First-principles data

DFT-r2SCAN predicts that pyrite-type GeN$_{2}$ has an a-axis lattice constant of 4.678 Å, a mass per unit volume of 6.529 g cm⁻³, an average nearest-neighbor distance of 1.639 Å, a shortest center-to-vertex distance in the Ge coordination polyhedron of 2.009 Å and a maximum first-shell Ge–neighbour separation r$_{max}$ of 2.009 Å. Experimentally, it has a = 4.67 Å.
DFT-PBEsol gives MgAg2SnSe4 (I-4) an a-axis lattice constant of 6.015 Å, a lattice parameter c of 11.81 Å, a mass per unit volume of 5.245 g cm⁻³ and an average nearest-neighbor distance of 2.577 Å.
DFT-r2SCAN gives Mg$_{3}$Sb$_{2}$O$_{8}$ (R-3m) an a-axis lattice constant of 6.138 Å, a lattice parameter c of 14.26 Å, a mass per unit volume of 4.758 g cm⁻³, an average nearest-neighbor distance of 1.931 Å and an average distance between Sb and its 4 nearest neighbours of 1.886 Å.
DFT-r2SCAN gives GaBP$_{2}$ (P3m1) an a-axis lattice constant of 3.507 Å, a lattice parameter c of 5.920 Å, a mass per unit volume of 3.753 g cm⁻³, an average nearest-neighbor distance of 2.082 Å, a shortest center-to-vertex distance in the P coordination polyhedron of 1.980 Å and a maximum first-shell P–neighbour separation r$_{max}$ of 2.338 Å.
DFT-r2SCAN predicts that SnGe$_{2}$SiO$_{8}$ (P-4) has an a-axis lattice constant of 5.046 Å, a lattice parameter c of 7.923 Å, a mass per unit volume of 3.458 g cm⁻³ and an average nearest-neighbor distance of 1.710 Å.
DFT-r2SCAN predicts that CsK2ScP2O8 (P-3m1) has an a-axis lattice constant of 5.507 Å, a lattice parameter c of 7.863 Å, a mass per unit volume of 3.586 g cm⁻³, an average nearest-neighbor distance of 1.864 Å, a shortest center-to-vertex distance in the Sc coordination polyhedron of 2.097 Å and a maximum first-shell Sc–neighbour separation r$_{max}$ of 2.097 Å. When CsK2ScP2O8 (P-3m1) is measured, a = 5.484, c = 7.916 Å (293 K, diffraction).
DFT-r2SCAN gives ordered ZnS$_{0.5}$Se$_{0.5}$ (P3m1) ((0001)-plane biaxial strain: -0.5%) an a-axis lattice constant of 3.881 Å, a lattice parameter c of 6.428 Å, a mass per unit volume of 4.788 g cm⁻³, an average nearest-neighbor distance of 2.359 Å, a shortest center-to-vertex distance in the Se coordination polyhedron of 2.416 Å and a maximum first-shell Se–neighbour separation r$_{max}$ of 2.455 Å.
DFT-r2SCAN gives ordered Mg$_{0.5}$Zn$_{0.5}$S (I-42d) an a-axis lattice constant of 5.538 Å, a lattice parameter c of 11.01 Å, a mass per unit volume of 3.026 g cm⁻³, an average nearest-neighbor distance of 2.369 Å, a shortest center-to-vertex distance in the Zn coordination polyhedron of 2.345 Å and a maximum first-shell Zn–neighbour separation r$_{max}$ of 2.345 Å.
DFT-r2SCAN gives InGa$_{5}$PSb$_{5}$ (Pmm2) an a-axis lattice constant of 4.301 Å, a cell length b of 4.303 Å, a lattice parameter c of 18.32 Å, a mass per unit volume of 5.403 g cm⁻³ and an average nearest-neighbor distance of 2.615 Å.
DFT-r2SCAN gives Hf$_{4}$N (Pm-3m) an a-axis lattice constant of 4.498 Å, a mass per unit volume of 13.28 g cm⁻³ and an average nearest-neighbor distance of 2.436 Å.
DFT-r2SCAN predicts that YSc$_{5}$WO$_{12}$ (P1) ((001)-plane biaxial strain: +1%) has an a-axis lattice constant of 6.120 Å, a cell length b of 6.216 Å, a lattice parameter c of 6.167 Å, a mass per unit volume of 5.093 g cm⁻³, an average nearest-neighbor distance of 2.012 Å and a shortest center-to-vertex distance in the O coordination polyhedron of 1.906 Å.
DFT-r2SCAN gives Hf$_{2}$InN (P6$_{3}$/mmc) an a-axis lattice constant of 3.235 Å, a lattice parameter c of 14.77 Å, a mass per unit volume of 12.05 g cm⁻³, an average nearest-neighbor distance of 2.454 Å, a shortest center-to-vertex distance in the Hf coordination polyhedron of 2.247 Å and a maximum first-shell Hf–neighbour separation r$_{max}$ of 2.247 Å. Measurements on it find c = 14.74 Å (Cr2AlC type).